Simulation summary

We ran PBEsol on Mn2HgCdS4 (I-42m) and found that its volume is 23.0 Å³/atom.
When ScYAl$_2$O$_6$ (P-3m1) is calculated with PBE0, the calculated band gap is 6.41 eV.
When TiTa2W6 (P-31m) is calculated with EAM (force field), the volume is 16.5 Å³/atom.
When BAl2N2As (P3m1) is calculated with r2SCAN, the calculated band gap is 0.91 eV.
When LuCr$_2$Ga$_2$ (I4/mmm) is calculated with r2SCAN (remark: doubtful: it includes the strain energy of another functional's geometry), the energy of formation is -0.25 eV/atom.
We ran PET-OMAD-S+D3(BJ) (machine-learned potential) on C$_{14}$H$_{24}$Pb$_2$ (C2/m) and found that its energy of formation is 0.08 eV/atom.
We ran HSE06 on BaSrGa$_2$F$_{10}$ (Imm2) and found that its calculated smallest direct gap is 7.480 eV.
When Sc2Ti6N (Fm-3m) (+3% uniaxial strain along [001]) is calculated with LDA (VWN), the calculated band gap is 0.00 eV.
We ran rSCAN on KS (P63/mmc) (started as NiAs type) (remark: doubtful: it includes the strain energy of another functional's geometry) and found that its energy relative to the P-62m structure is 616.3 meV/atom.
When NbMoAgAl$_5$ (Pmm2) is calculated with PBEsol, the bulk modulus is 141 GPa.
We ran mBJ on Hg$_3$BiI$_3$ (Pm) (remark: doubtful: so small a gap may close between the k-points) and found that its calculated band gap is 0.02 eV.
We ran MACE-MPA-0 (machine-learned potential) on W$_2$Ru$_3$Ni (Cm) and found that its bulk modulus is 254 GPa.
We ran PBEsol on RuAgP (F-43m) and found that its elastic constant C44 is 40.14 GPa, its Poisson's ratio (Hill average) is 0.383, its longitudinal speed of sound in a polycrystal is 5.322 km/s, its transverse speed of sound in a polycrystal is 2.321 km/s and its elastic Debye temperature is 315.7 K.
We ran PBEsol on CoNiCu$_3$ (Cm) (shear strain of +5.4% between the [001] and [010] directions) and found that its mean distance to the nearest neighbour is 2.410 Å, its shortest distance from Cu to its first shell of neighbours is 2.432 Å and its longest distance from Cu to its first shell of neighbours is 2.596 Å.
When Mn3Si (Pm-3n) (at 2 GPa) is calculated with HSE06, the density of states within about 0.2 eV of the Fermi level is 0.396 states/eV per atom, the spin polarisation near the Fermi level is -43.74 % and the largest spin moment on one atom is 4.002 μB. As measured, Mn3Si (Fm-3m) at ambient pressure has an ordered moment of 0.19 μB (single crystal, for Mn, single-crystal neutron diffraction).
When Pb2SnCdTe4 (R3m) (R3m order with 10% unlike pairs) is calculated with PBEsol, the energy of formation is -0.32 eV/atom.
When RuRh2Al3 (P4/mmm) is calculated with MACE-MPA-0 (machine-learned potential) (remark: without LO-TO splitting), the top optical phonon is 352 cm-1.
We ran PET-OMat-S (machine-learned potential) on HfCuPb (P63/mmc) and found that its bulk modulus is 101 GPa.
When K2NiF4-type calcium orthogermanate (+1.5% [110] uniaxial strain, lateral dimensions fixed) is calculated with HSE06, the calculated smallest direct gap is 5.476 eV, the energy relative to the unstrained cell is 1.867 meV/atom and the uniaxial stress, positive in tension is 3.767 GPa.
When Ga$_6$P$_2$NSb$_3$ (P3m1) is calculated with PBEsol, the volume is 22.6 Å³/atom.
When CoNi7 (Fm-3m) (-1% biaxial strain in the (001) plane) is calculated with PBEsol, the volume is 10.3 Å³/atom.
When Nb$_3$Si$_5$C$_8$ (P3m1) (at 8 GPa) is calculated with HSE06, the calculated band gap is 0.00 eV.
When Ni$_5$Cu (P-6m2) (biaxial ε$_∥$ = +1.5%, (0001) plane) is calculated with LDA, the energy relative to the unstrained cell is 6.540 meV/atom and the mean in-plane stress, positive in tension is 6.165 GPa.
When dibarium nitride (R-3m) is calculated with LDA, the density of states within about 0.2 eV of the Fermi level is 0.668 states/eV per atom and the mean Fermi velocity is 2.739 10⁵ m/s.
When Cs$_2$ScI$_5$ (P4/mmm) (-1.5% [001] uniaxial strain) is calculated with HSE06, the lattice constant a is 8.496 Å, the lattice constant c is 5.693 Å, the density is 3.820 g/cm³, the mean distance to the nearest neighbour is 3.186 Å, the shortest distance from I to its first shell of neighbours is 2.846 Å and the longest distance from I to its first shell of neighbours is 2.878 Å.
We ran r²SCAN-L on Sb2O3 (R-3c) and found that its calculated smallest direct gap is 2.540 eV. Measurements on Sb2O3 (orthorhombic, Pccn) find an optical gap of 3.3 eV.
When Ta3Co2Mo4 (P-3m1) is calculated with PBEsol, the energy of formation is 0.15 eV/atom.
When PdAuAg$_2$Sn$_6$ (P2) is calculated with PET-OMat-S (machine-learned potential) (remark: doubtful: it relaxed to a cell whose proportions differ from the given one's by over 8%), the lowest optical phonon at the zone centre (negative if imaginary) is 21.90 cm⁻¹.
When Mg2GaAl2 (P2/m) is calculated with PET-MAD-S 1.6 (machine-learned potential), the shear modulus (Hill average) is 14.71 GPa, the Young's modulus (Hill average) is 40.44 GPa, the Poisson's ratio (Hill average) is 0.375, the longitudinal speed of sound in a polycrystal is 4.872 km/s, the transverse speed of sound in a polycrystal is 2.179 km/s and the elastic Debye temperature is 276.9 K.
We ran r2SCAN on La$_2$YIn$_3$S$_6$ (C2/m) ((010) in-plane biaxial strain of +2.25%, no out-of-plane cell relaxation) (remark: doubtful) and found that its mean electron mass is 1.88 m_e.
When In$_4$AsPSb$_2$ (I-4) is calculated with r2SCAN, the calculated smallest direct gap is 0.202 eV.
When Nb$_2$Cu$_3$ (P4/nmm) is calculated with PBEsol, the volume is 13.9 Å³/atom.